First-principles data

formula	symmetry	functional	volume [A^3/atom]	experimental value
HfZrSn₂S₈	I4̄m2, no. 119	PBEsol	23	-
MgSc₂In	C2/m, no. 12	PET-MAD-S 1.6 (machine-learned potential)	23	-
YLuCl₅F	I4mm, no. 107	PBEsol	31	-
Mg₂Y₃Au₃Zn	Amm2, no. 38	PET-OMat-S (machine-learned potential)	22	-
WMoTe4	Pmn21	r2SCAN+D3(BJ)	26	-
HfTi3O8	Immm	r2SCAN	11	-
titanium monosilicide (TiSi)	C2/c, no. 15	SevenNet-0 (machine-learned potential)	15	-
Ca2MgO3	Immm	PBEsol	12	-
ZrTiNi₂Ge₂	R3m, no. 160	MACE-MPA-0 (machine-learned potential)	16	-
Li₂CaY₃S₆	C2/m, no. 12	HSE06	21	-
SbAsO3	P21/c	r2SCAN+D3(BJ)	16	volume = 16.22 Å³/atom (diffraction)
Ca₂NiCuSn₄	Amm2, no. 38	r2SCAN+rVV10	23	-